* Hf2ZrV2Se10 (C2/m, No. 12): BEEF-vdW total magnetic moment per atom 0.15 μB/atom
* Ti2V3Ir (R-3m): r²SCAN a-axis length 4.978 angstrom, c 12.45 angstrom, calculated density 8.217 g/cc, average nearest-neighbor distance ⟨dNN⟩ 2.638 angstrom, mean interatomic distance between titanium and its 16 nearest neighbouring atoms 2.972 angstrom
* Ti2Pt2InSb (I-42d, No. 122): PBEsol+DMFT maximum dynamically screened moment of a d shell in the paramagnetic state 0.000 μB, largest unscreened (instantaneous) d-shell local moment 1.599 μB
* Ag2GaAl4(11-20) (R-3m, No. 166), 4.5 Å thick film: MS-PBEl mean density of states in a window of roughly ±0.2 eV centred on EF 0.343 states/eV per atom
* Nb2IrCo3 (R-3m): EV93 mean density of states in a window of roughly ±0.4 eV centred on EF 1.491 states/eV per atom
* Mg2RuFeO6 (R3, No. 146), neutral magnesium vacancy (site 1 of 2), 40 atoms per supercell: PBEsol+DMFT maximum dynamically screened moment of a d shell in the paramagnetic state 4.282 μB, largest unscreened (instantaneous) d-shell local moment 4.373 μB
* Mn2Zr2CGe2 (I4/mmm, No. 139): GGA-PBEsol cell volume per atom 14.1 Å³/atom
* MgGe2I6 (P-1, No. 2), neutral magnesium self-interstitial, 36 atoms per supercell: HSE06 calculated width of the largest electronic gap close to EF 2.100 eV, calculated E_gap (HOMO-LUMO) 2.100 eV
* AgCdHgAlTe4 (I-4, No. 82): r²SCAN conduction-band effective mass 0.09 m_0
* Mg2In9Sn (P4/mmm), Cu substituting for Mg, 1 in 4: GGA-PBEsol (remark: doubtful) energy of substitution 0.79 eV
* ZrTi4 (I4/m): GGA-PBEsol lowest optical phonon frequency at Γ (imaginary shown as negative) 123.6 1/cm
* CaMg2Ir(001) (Cmcm, No. 63), 12.0 Å thick film: r²SCAN+SOC (remark: doubtful: it includes the strain energy of another functional's geometry) surface formation energy 0.90 J/m²
* scandium oxychloride (Pmmn, No. 59): HSE06+D3 a-axis length 3.463 angstrom, cell parameter along the b axis 3.952 angstrom, c 8.306 angstrom, calculated density 2.817 g/cc, average nearest-neighbor distance ⟨dNN⟩ 2.218 angstrom, average layer-to-layer distance 8.306 angstrom [experimental value: a = 3.465, b = 3.955, c = 8.178 Å (on the paper's own axes)]
* Sc2IrRu3As4 (C222, No. 21): r²SCAN calculated bandgap energy 0.00 eV
* CoNiCu3Al5(110) (P4mm, No. 99), 8.2 Å thick film: PET-OMat-S (machine-learned potential) surface formation energy 1.27 J/m²
* Sr2PtZn(100) (P21/m, No. 11), 11.5 Å thick film: r²SCAN surface formation energy 0.56 J/m²
* NbNi5 (F-43m), neutral Ni vacancy (6-fold site), 24-atom cell, Nb-rich: HSE06 (remark: doubtful: it includes the strain energy of another functional's geometry) defect formation enthalpy ΔHf 1.21 eV
* ScZrRuGa (P4mm, No. 99): PET-OMAD-S (machine-learned potential) (remark: without LO-TO splitting) highest-frequency Γ mode without LO–TO splitting 270 1/cm
* Ca3Ga2Ge4 (C2/m), (010) surface, 6.1 Å film: HSE06 (remark: doubtful: it includes the strain energy of another functional's geometry) surface formation energy 0.85 J/m²
* hcp tin(0001) (P63/mmc, No. 194), 10.7 Å thick film: GGA-PBEsol electron work function 4.22 eV [experimental value: Sn (I41/amd): work function = 4.3 eV (clean surface)]
* TiPdSi (Pnma, No. 62), indium-for-palladium substitution, substitution level 1/16: r²SCAN a-axis length 6.347 angstrom, cell parameter along the b axis 3.782 angstrom, c 7.423 angstrom, ⟨d⟩ from the doped site to its 12 NNs 2.817 angstrom, per-atom volume change ΔV/V0 1.053 %
* ZnCrAlS4 (Imma, No. 74), neutral chromium antisite on the aluminum site, 28-atom supercell, referenced to the pure elements: r²SCAN+rVV10 defect formation enthalpy ΔHf 0.48 eV
* SnGe5Se5Te (P3m1, No. 156), neutral tin vacancy, 48-atom supercell, referenced to the pure elements: optPBE-vdW (remark: doubtful: it includes the strain energy of another functional's geometry) defect formation enthalpy ΔHf 0.24 eV
* CaNi4Si2 (I4/mcm), (101) surface, 5.1 Å film: GGA-PBEsol (remark: doubtful: the cells may differ in a second way, such as a distortion that only some of them made, so their differences needn't come from the stated change) surface formation energy 1.64 J/m²